Simulation summary

Task: estimate the revPBE result for NiFe (space group Pm$\bar{3}$m) (under 5 GPa pressure).
Answer: volume per atom 11.5 A^3/atom
In the lab, NiFe (P4/mmm) at ambient pressure shows a volume of 11.49 Å³/atom (diffraction).

Q: What does LDA give for Al$_{2}$Pb (space group Fm$\bar{3}$m)?
A: The volume per atom is 25.6 A^3/atom.